## LiNbO2 (P63/mmc), N substituting for O, 1 in 16
r2SCAN+D3(BJ)-ATM results
substitution energy: 3.2 eV

## Ge2Si2C (R3m), Ga substituting for Si (site 1 of 4), 8.33% Ga
GFN1-xTB (tight binding) results
density of states within about 0.4 eV of the Fermi level: 0.228 states/eV per atom

## monoclinic Ta2Nb2AsP3 (Cm)
PET-OMat-S (machine-learned potential) results
volume: 16 Å³/atom

## monoclinic hafnium tin sulfide HfSn4S10 (C2/m), free-standing 2D crystal, 2 ML
r2SCAN+rVV10 results
remark: doubtful: the k-mesh, or the interpolation on it, may be too coarse
mean electron mass: 0.78 m_e

## cubic intermetallic AuGaAl (F-43m)
PBE results
bulk modulus: 88 GPa

## trigonal Ga3As2Sb (P3m1), (11-20) slab, d_slab = 8.3 Å
SevenNet-0 (machine-learned potential) results
surface energy: 0.4 J/m2

## cubic intermetallic Cu3Pt (Pm-3m)
PET-OMat-S (machine-learned potential) results
energy of formation: -0.1 eV/atom
expt.: formation enthalpy = -43.19 kJ/mol (powder, direct synthesis calorimetry)

## monoclinic ordered WS1.2Se0.8 (Cm), free-standing 2D crystal, 1-layer slab
LDA results
calculated band gap: 1.8 eV